Simulation summary

Crystal, Space group, System, experimental value, Theory, Remark, Atomic volume [A^3/atom]
Re₂FeSn₃, Cmmm, -, -, HSE, doubtful, 19.9
ordered LaW₂Si₀.₅Ge₁.₅C, I4mm, -, -, PET-MAD-S 1.6 (machine-learned potential), -, 16.7
TiP₂O₆F₂, P-3m1, -, -, DFT-LDA, doubtful: it relaxed to a cell whose proportions differ from the given one's by over 8%, 11.4
YScZn₂, P4/mmm, -, -, r²SCAN, -, 20.5
Li₂AcBSe₂S₂, Fmm2, -, -, PET-OMat-S+D3(BJ) (machine-learned potential), -, 19.2
Sb₂O₂S, Pnnm, -, -, GGA-PBEsol, -, 16.3
Cs₂SeF₄Cl₂, I4/m, -, -, AM05, doubtful, 30.0
ordered Cd₀.₂Zn₀.₈Te, R3m, -, -, Stillinger-Weber (force field), -, 29.4
Zn₃S₂Se, I-4m2, (100) in-plane biaxial strain of -1.5%, -, BLYP+D3(BJ), -, 20.6
ordered Sn₀.₃₇₅Ge₀.₆₂₅, I-42m, -, -, vdW-DF3-opt2, -, 22.3
ScGaAlN₃, I4mm, -, -, r²SCAN, -, 9.8
Al5P3As2, Cm, -, -, r²SCAN, -, 21.4
BaAg₂SnS₂Se₂, C2, (001) in-plane biaxial strain of -1%, -, r²SCAN, -, 26.7
A15 Nb₃Rh, -, -, volume 16.73 Å³/atom (diffraction), HSE, -, 16.8
AgInSe2, R-3m, -1.5% uniaxial strain along [1-100], unstrained AgInSe2 (I-42d): volume 27.00 Å³/atom (diffraction), HSE, -, 22.6
Cs₂MoO₂S₂, C2/c, -, -, GGA-PBEsol, -, 28.2
AlB2-type MgB2, P6/mmm, -1.5% uniaxial strain along [11-20], unstrained MgB2 (P6/mmm): volume 9.68 Å³/atom (diffraction), HSE, doubtful: the cell isn't fully relaxed, 9.4
Hf₃InN, Pm-3m, -, -, vdW-DF-cx, -, 17.5
monoclinic HfMo₂O₈, C2/c, (001) in-plane biaxial strain of +2%, -, r2SCAN+rVV10, -, 13.1
Sr2YBiO6, C2/m, -, -, DFT-LDA, -, 14.5
RhPt₂Cu, Pmmm, -, -, DFT-LDA, -, 13.6
Ta₂RuNi, P4/mmm, -, -, r2SCAN+rVV10, -, 14.8
WMoTe4, P-6m2, -, -, rev-vdW-DF2, -, 26.6
Mg₃AlGaSe₆, R3m, -, -, PET-OMAD-S+D3(BJ) (machine-learned potential), -, 23.3